Task: estimate the DFT-PBEsol result for v_Ta^× in monoclinic VTa2TiSi8 [C2, No. 5] (36-atom cell, from the pure elements).
Answer: formation enthalpy 1.1 eV

Q: What does hybrid DFT (HSE06) give for a (1 0 0)-oriented surface of orthorhombic AuTa5 [Cmmm, No. 65] (6.9 Å film)?
A: The computed band-gap energy is 0.0 eV.

Task: estimate the DFT-PBEsol result for orthorhombic LaCa3Ge2 [Pmc2_1, No. 26].
Answer: lowest q = 0 optical phonon frequency ν_opt (minus sign if imaginary) 63.85 1/cm

Q: What does hybrid DFT (HSE06) give for a (0 0 1)-oriented surface of monoclinic TiRbSe2 [C2/c, No. 15] (5.5 Å film)?
A: The mean nearest-neighbour distance is 2.652 Å, the slab thickness d between the centres of the outermost atoms is 4.246 Å and the smallest interatomic separation is 2.291 Å.

Q: What does DFT (LDA) give for a (110) surface slab of TiTe4 (about 14 Å thick, with S for the outermost Te)?
A: The vacuum work function is 4.9 eV.

Q: What does SOGGA give for orthorhombic CuInS2 (copper indium disulfide) [Pnma, No. 62]?
A: The electron effective mass is 0.08 mₑ.
In the lab, CuInS2 (I-42d) shows an electron mass of 0.16 m_e.

Q: What does rMS-RPBEl give for Bi substituting for Se (site 2 of 5) in ZrPt4S5Se5 [Cm] (20% Bi)?
A: The computed E_gap (HOMO-LUMO) is 0.000 eV.

Task: estimate the DFT-PBEsol result for a neutral Na vacancy (site 2 of 2) in Na2LaYSe4 [P2/m] (32-atom cell) (remark: doubtful: the moment doesn't fit the electron count, so bands are partly filled on this k-mesh).
Answer: total magnetization of the cell 0.643 μ_B and largest single-site spin moment (m_max) 0.062 μ_B

Q: What does DFT (r2SCAN) give for the (001) surface of MnNi2 [I41/amd] (16.2 Å film) (remark: doubtful: it includes the strain energy of another functional's geometry)?
A: The γ_surf is 2.1 J m⁻².

Task: estimate the DFT-PBEsol result for the (010) surface of FeCoSi [Pnma] (3.7 Å film).
Answer: vacuum work function 4.8 eV

Task: estimate the PET-OMAD-S (machine-learned potential) result for triclinic Al4Mo2NbTi3 [P1, No. 1].
Answer: ΔE_f -0.3 eV atom⁻¹

Q: What does hybrid DFT (HSE06) give for a (1 0 1)-oriented surface of tetragonal Nb2HfN [P4/nmm, No. 129] (9.3 Å film)?
A: The electronic density of states near the Fermi level (within about 0.2 eV) is 0.622 states/eV per atom.

Task: estimate the DFT-PBEsol result for tetragonal AlLuH4F2 [I4/mmm, No. 139].
Answer: electron effective mass 0.72 mₑ

Task: estimate the DFT (r2SCAN) result for Si_Ga in tetragonal AlGaAg2O4 [I-4, No. 82] (1 in 4).
Answer: cell parameter a 5.059 Å, c lattice constant 8.126 Å, ⟨d⟩ from the doped site to its 4 NNs 1.633 Å and volume change per atom -0.633 %

Task: estimate the DFT-PBEsol result for a (1 0 0)-oriented surface of orthorhombic Ga5Co2Sr [Immm, No. 71] (7.9 Å film).
Answer: electronic density of states near the Fermi level (within about 0.2 eV) 0.696 states/eV per atom

Task: estimate the BEEF-vdW result for trigonal YMg2As2 [P-3m1, No. 164] (remark: doubtful: it includes the strain energy of another functional's geometry).
Answer: ΔE_f -0.8 eV atom⁻¹

Q: What does r2SCAN+D3(BJ) give for a sheet of Ga8Te3Se5 [Cm] (1 layer)?
A: The cleavage energy E_cl is 0.3 J m⁻².

Task: estimate the hybrid DFT (HSE06) result for hexagonal Ir6WMn [P-6m2, No. 187] (remark: not the ground state).
Answer: ν_VRH 0.268, longitudinal acoustic velocity (polycrystalline average) 5.381 km/s, transverse wave speed c_T in a polycrystalline solid 3.029 km/s and θ_D from the mean sound velocity 414.8 K

Q: What does r2SCAN+SOC give for V_Ca^× (site 2 of 2) in hexagonal PtCaAs [P-6m2, No. 187] (36-atom cell, from the pure elements) (remark: doubtful: it includes the strain energy of another functional's geometry)?
A: The formation enthalpy is 4.2 eV.

Q: What does DFT (r2SCAN) give for V_Mg^× (site 3 of 5) in tetragonal InAgMg14 [P4/mmm, No. 123] (32-atom cell)?
A: The mean outward displacement of first-shell atoms from the defect site is -0.034 Å and the maximum host-atom displacement is 0.137 Å.

Q: What does HISS give for a (11-20) film of LaNiSi2 (about 8 Å thick (on the ordered crystal's own axes))?
A: The electronic density of states near the Fermi level (within about 0.2 eV) is 0.235 states/eV per atom.

Task: estimate the DFT-PBEsol result for S_Bi (4-fold site) in orthorhombic Bi3IrO7 [Cmcm, No. 63] (1 in 12) (remark: doubtful: the cell's symmetry or starting geometry may have kept it from a lower structure).
Answer: electronic density of states near the Fermi level (within about 0.4 eV) 0.369 states/eV per atom

Task: estimate the DFT-PBEsol result for a (100) film of Fe4Ni5 (about 11 Å thick ({110} on the underlying cubic axes)).
Answer: cell parameter a 3.431 Å, lattice constant b 7.524 Å, mean nearest-neighbour distance 2.418 Å and thickness between the outermost atoms 9.985 Å

Q: What does DFT (r2SCAN) give for a (0 0 1)-oriented surface of monoclinic Ag6Au2Mn [C2/m, No. 12] (12.1 Å film)?
A: The computed band-gap energy is 0.0 eV.

Q: What does hybrid DFT (HSE06) give for monoclinic Ga2In3P4As [Cm, No. 8]?
A: The computed widest band gap in the vicinity of the Fermi level is 1.442 eV and the computed E_gap (HOMO-LUMO) is 1.442 eV.

Task: estimate the rev-vdW-DF2 result for a (1 0 1)-oriented surface of tetragonal AuRbS2 [P4/mbm, No. 127] (14.5 Å film) (remark: doubtful: it includes the strain energy of another functional's geometry).
Answer: γ_surf 0.7 J m⁻²

Q: What does DFT (r2SCAN) give for a neutral Zn vacancy (site 1 of 2) in Ru4Zn2GaGe [P4/mmm] (32-atom cell)?
A: The electronic density of states near the Fermi level (within about 0.4 eV) is 1.052 states/eV per atom.

Task: estimate the DFT (r2SCAN) result for MnCoZn2 [I4/mmm].
Answer: cell volume per atom 13 A^3/atom

Task: estimate the GAM result for a (10-10)-oriented surface of trigonal Al4YMg [P-3m1, No. 164] (9.5 Å film).
Answer: vacuum work function 3.4 eV

Q: What does hybrid DFT (HSE06) give for monoclinic TaRbP2O8 [C2/m, No. 12]?
A: The computed widest band gap in the vicinity of the Fermi level is 5.103 eV and the computed E_gap (HOMO-LUMO) is 5.103 eV.

Task: estimate the DFT (r2SCAN) result for a (1 0 0)-oriented surface of tetragonal PtCeSi [I4_1md, No. 109] (10.2 Å film).
Answer: γ_surf 1.6 J m⁻²

Q: What does DFT (r2SCAN) give for Ga_Zn in orthorhombic Cu2ZnSiS4 (CZSiS) [Pmn2_1, No. 31] (1 in 4)?
A: The energy of substitution is 1.6 eV.